First-principles data

- full-Heusler AlMnCo₂: r2SCAN meta-GGA calculated E_gap 0.0 eV
- Tl₄AuRb in Pmma: HSE06 hybrid DFT calculated E_gap 0.0 eV
- Ga₂Hg₃Se₆ in R3: HSE06 hybrid DFT calculated E_gap 1.1 eV
- VO₂(B) in C2/m: HSE06 hybrid DFT calculated E_gap 1.2 eV; vs measured: band gap = 0.6 eV (give or take 0.1, in a phase that strain holds, at an unstated temperature, by infrared spectroscopy and ellipsometry, on a twinned crystal)
- half-Heusler RhScTe: HSE06 hybrid DFT calculated E_gap 1.1 eV
- SnAl₂O₅ in Pnnm: HSE06 hybrid DFT calculated E_gap 4.4 eV
- HgBaS₂ in Pmc2₁: an optimally tuned hybrid with spin-orbit coupling calculated E_gap 2.4 eV
- Hf₂Na₅F₁₃ in C2/m: HSE06 hybrid DFT calculated E_gap 9.0 eV
- Li2W2O7 in P-1: r²SCAN+U calculated E_gap 4.2 eV; vs measured: optical gap = 4.03 eV (powder, absorption onset in UV-Vis diffuse reflectance)
- Ta₂Sr₃O₇ in I4/mmm: HSE06 hybrid DFT calculated E_gap 0.0 eV
- rorisite (CaClF) in P4/nmm: HSE06 hybrid DFT calculated E_gap 7.3 eV
- Cd5TeSe4 in I-4: r²SCAN+rVV10 calculated E_gap 1.0 eV; vs measured: CdSe0.8Te0.2 (alloy, P63mc): band gap = 1.56 eV (film, optical absorption)
- Be₂CdSe₃ in Cc: r²SCAN+rVV10 calculated E_gap 2.9 eV
- AgSrAs in P6₃/mmc: HSE06 hybrid DFT calculated E_gap 0.4 eV
- MoFeO₄ in P-1: HSE06 hybrid DFT calculated E_gap 2.0 eV
- Mg6SiO8 in Fm-3m: HSE06 hybrid DFT calculated E_gap 6.9 eV